Simulation summary

formula  space group  lab value  functional  volume per atom [Å3/atom]
rhombohedral YSc6NCl12  R-3  -  r2SCAN+rVV10  21.3
rhombohedral NbW8Mo  R3m  -  r2SCAN  16.1
Ruddlesden-Popper distrontium titanate  I4/mmm  volume 13.58 Å³/atom (diffraction)  HSE06  13.5
monoclinic vanadium(II) oxide  C2/m  VO (Fm-3m): volume 8.74 Å³/atom (diffraction)  r2SCAN  9.8
trigonal Ti4Mn3Fe5  P-3m1  -  r2SCAN  13.3
orthorhombic CeRuB4  Cmmm  -  r2SCAN  10.5
tetragonal Ba2CoTi2O7  P-421m  -  r2SCAN+U  17.1
Cs2Cd3Te4  P42/mcm  Cs2Cd3Te4 (Ibam): volume 37.08 Å³/atom (diffraction)  r2SCAN+rVV10  37.4
Ga(BH4)Cl2  P21/m  -  PBE+D3  16.4
ZrTaCo2H6  Amm2  -  r2SCAN  7.4
monoclinic CoSbSe  P2/m  -  r2SCAN  18.9
tetragonal Na4NiOF4  P4/nmm  -  r2SCAN+U  11.3
TiOsGe  Ima2  -  r2SCAN  15.0
CaPdF4  I4/mcm  -  r2SCAN+rVV10  13.2
trigonal SrAlSi2  P-3m1  -  r2SCAN  22.9
hexagonal MgRh6As4  P-6m2  volume 15.03 Å³/atom (diffraction)  r2SCAN  15.2
CaIn2N2  R-3m  -  r2SCAN  15.8
rhombohedral manganese orthoborate  R3c  Mn3(BO3)2 (Pnnm): volume 10.44 Å³/atom (diffraction)  r2SCAN+U  11.4
trigonal Sc2NiAl4Si3  P-3m1  -  r2SCAN  17.9
antiperovskite K3OBr  -  -  r2SCAN  28.0
orthorhombic Eu2RuRh4B4  Fmmm  -  r2SCAN  13.9
tetragonal ThGeSb  P4/nmm  -  r2SCAN  27.3
tetragonal Cs2AgF6  I4/mmm  -  r2SCAN  20.6
Rb2Mn3S4  Ibam  -  r2SCAN  24.7